{"compound": "Ba3ZrTi2O9", "space_group": "Amm2", "system": "+1% biaxial strain in the (100) plane", "method": "PET-MAD-S 1.6+D3(BJ) (machine-learned potential)", "volume [Å^3/atom]": 13.8}
{"compound": "YGe2TaO8", "space_group": "I-4m2", "method": "r2SCAN+rVV10", "remark": "doubtful: it includes the strain energy of another functional's geometry", "formation energy [eV atom⁻¹]": -2.66}
{"compound": "SnPbSi4Ge6", "space_group": "C222", "method": "DFT (PBE)", "calculated band gap [eV]": 0.00}
{"compound": "CuThAgS3", "space_group": "#63", "method": "r2SCAN+D4+SOC", "direction-averaged hole mass m_h (harmonic mean) [m_0]": 0.956}
{"compound": "NiCoGeSi", "space_group": "#26", "system": "ε_[001] = -3%, uniaxial", "method": "PET-MAD-S 1.6 (machine-learned potential)", "volume [Å^3/atom]": 12.3}
{"compound": "SiO2 (silicon(IV) oxide)", "space_group": "#152", "system": "+3.6% (0001) biaxial strain", "method": "DFT-LDA", "unit-cell edge length a [Å]": 5.053, "c-axis lattice parameter [Å]": 5.354, "crystallographic density D_x [g/cc]": 2.528, "mean nearest-neighbor separation [Å]": 1.615, "shortest Si nearest-neighbour distance [Å]": 1.615, "longest center-to-vertex distance in the Si coordination polyhedron [Å]": 1.617, "experimental value": "unstrained SiO2 (low quartz (α-quartz), P3121): a = 4.913 Å; unstrained SiO2 (β-quartz (low-temperature, trigonal), P3121): density 2.65 g/cm³ (298 K)"}
{"compound": "fcc nickel", "method": "PET-OMat-S (machine-learned potential)", "shear modulus (VRH average) [GPa]": 93.12, "modulus of elasticity (Hill average) [GPa]": 242.9, "elastic stiffness coefficient c11 [GPa]": 283.6, "elastic stiffness coefficient c12 [GPa]": 168.3, "elastic stiffness coefficient c44 [GPa]": 128.4, "experimental value": "shear modulus 80 GPa, Young's modulus 207 GPa (bulk), C11 246.5 GPa (fcc), C12 152 GPa (single crystal, 293 K, adiabatic), C44 124.7 GPa (cubic, single crystal, 298 K)"}
{"compound": "CoTi", "space_group": "#221", "method": "DFT (PBEsol)", "remark": "not the ground state", "unit-cell edge length a [Å]": 2.937, "crystallographic density D_x [g/cc]": 7.002, "mean nearest-neighbor separation [Å]": 2.543, "shortest Ti nearest-neighbour distance [Å]": 2.543, "longest center-to-vertex distance in the Ti coordination polyhedron [Å]": 2.543, "experimental value": "a = 2.986 Å (powder, X-ray diffraction)"}
{"compound": "TiSiC2", "space_group": "#156", "method": "DFT (PBEsol)", "remark": "doubtful", "direction-averaged hole mass m_h (harmonic mean) [m_0]": 1.831}
{"compound": "Si5C3", "space_group": "Cm", "method": "PET-OMat-S (machine-learned potential)", "volume [Å^3/atom]": 12.8}
{"compound": "ordered Cd0.5Zn0.5Se", "space_group": "#115", "method": "DFT (PBE)", "crystallographic density D_x [g/cc]": 5.235, "mean nearest-neighbor separation [Å]": 2.548, "unit-cell edge length a [Å]": 4.204, "c-axis lattice parameter [Å]": 6.027, "average distance from the Se site to its 4 nearest neighbors [Å]": 2.589}
{"compound": "ScInO3", "space_group": "#161", "method": "DFT (PBE)", "electron effective mass m* [m_0]": 0.40}